PbFCl-type SrFCl, Se_Cl defect, sublattice concentration 1/8
functional: r2SCAN
net spin moment of the cell: 0.998 μB
largest spin moment on one atom: 0.505 μB

TaInS₂Se₂ (space group Pm, No. 6), atomically thin sheet, 3 layers thick
functional: LDA
remark: doubtful
work function: 5.77 eV

intermetallic Be₃Cu(001) (space group C2/m, No. 12), d_slab = 12.8 Å
functional: PBEsol
theoretical band gap: 0.00 eV

ordered W₀.₅Mo₀.₅Si₂(100) (space group Cmmm, No. 65), d_slab = 4.6 Å
functional: PBEsol
work function: 4.37 eV

Zr5CuPb3 (space group P63/mcm)
functional: PBE
lattice constant a: 8.784 Å
lattice constant c: 5.956 Å

Mo3Al3SiGe2 (space group C2)
functional: r2SCAN
density of states within about 0.4 eV of the Fermi level: 0.441 states/eV per atom
energy of mixing from MoAlGe and MoAlSi in the P3212 structure: 2.879 meV/atom

copper silver bromide CuAgBr₂ (space group P-4m2, No. 115)
functional: PW91
remark: doubtful: it includes the strain energy of another functional's geometry
energy of mixing from AgBr and CuBr in the F-43m structure: 5.848 meV/atom

hafnium silicate (HfSiO₄) (space group I4₁/amd, No. 141)
functional: r2SCAN+D3(BJ)-ATM
theoretical smallest direct gap: 6.397 eV

orthorhombic lanthanum lutetium oxide(100), d_slab = 6.0 Å
functional: PBE
surface energy: 1.00 J/m2

In₂CTe(11-20) (space group R3m, No. 160), d_slab = 7.9 Å
functional: PBE
electron affinity: 3.97 eV

intermetallic AuGaAl, film, in (110) orientation,, thickness ≈ 11 Å, Mg substituted for the outermost Al
functional: PBEsol
work function: 4.22 eV

zinc tin antimonide (ZnSnSb₂) (space group I-42d, No. 122)
functional: HSE03
theoretical smallest direct gap: 0.355 eV
experiment: band gap = 0.4 eV